Calculated properties

Within DFT-r2SCAN, Ba5Hf3Sb2O15 [Cmcm] is found to have a cell volume per atom of 15.0 Å3/atom.
Sr2MgMoN4 [Pnma] was studied in DFT-PBEsol, where its cell volume per atom equals 14.9 Å3/atom.
Experiment gives KBH4 (P42/nmc) a volume of 12.01 Å³/atom (diffraction). Within DFT-r2SCAN, KBH4 [P63mc] is found to have a cell volume per atom of 13.6 Å3/atom.
Within DFT-r2SCAN, CaSn3Te4 [Pm-3m] is found to have a cell volume per atom of 32.4 Å3/atom.